Calculations on tetragonal zirconium oxide (-1.6% biaxial strain in the (001) plane) with MACE-MPA-0 (machine-learned potential) yield an energy relative to the unstrained cell of 9.561 meV/atom and a mean in-plane stress, positive in tension of -8.290 GPa.
With PBE+D3(BJ), we obtain for cubic boron phosphide (-1.5% uniaxial strain along [111]) a calculated band gap of 1.06 eV. In the lab, unstrained BP (F-43m) shows a band gap of 2.0 eV (298 K).
Calculations on a 2D sheet of Mo2W2S5Se3 (+3.6% uniaxial strain in its plane, at right angles to a shortest lattice vector) with optB88-vdW (remark: doubtful) yield an ionization energy of 5.30 eV.
Calculations on Hf4N3 [I4/mmm] (+1% biaxial strain in the (001) plane, other dimensions held) with GGA-PBEsol yield a calculated band gap of 0.00 eV.
With HSE06 hybrid DFT, we obtain for lead iron tantalate [Pmm2] (remark: not the ground state) a largest spin moment on one atom of 4.024 μB. Measurements on Pb2FeTaO6 (alloy, R3m) find an ordered moment of 3.08 μB (for Fe, 10 K, neutron powder diffraction).
With PBE+D3(BJ), we obtain for Mo2S3Se [P-3m1] (P-3m1 order with 5% unlike pairs) a density of 5.687 g/cm³, a mean distance to the nearest neighbour of 2.421 Å, a lattice constant a of 3.179 Å and a lattice constant c of 24.49 Å.
With r2SCAN meta-GGA, we obtain for CoZnMn2Ge2 [P-6m2] a net magnetic moment of 1.22 μB/atom.
Calculations on Heusler MnCo2Ti [Fm-3m] with rSCAN (remark: doubtful) yield a volume of 12.5 Å³/atom.
With r2SCAN meta-GGA, we obtain for perovskite TaSrNO2 a calculated band gap of 1.27 eV. In experiments on it, the band gap is 2.1 eV (tetragonal perovskite, powder, diffuse reflectance).
With CHGNet 0.3.0 (machine-learned potential), we obtain for thiospinel nickel cobalt sulfide (-0.75% biaxial strain in the (001) plane) an energy relative to the unstrained cell of 0.284 meV/atom and a mean in-plane stress, positive in tension of -0.480 GPa.
Calculations on Pb2SSe [P4/nmm] (started as Pmn21) with rev-vdW-DF2 yield a volume of 28.0 Å³/atom.
With GGA-PBE, we obtain for Sc4AlN5 [I4/mmm] (at 2.5 GPa) (remark: without LO-TO splitting) a highest zone-center phonon frequency of 751 cm-1.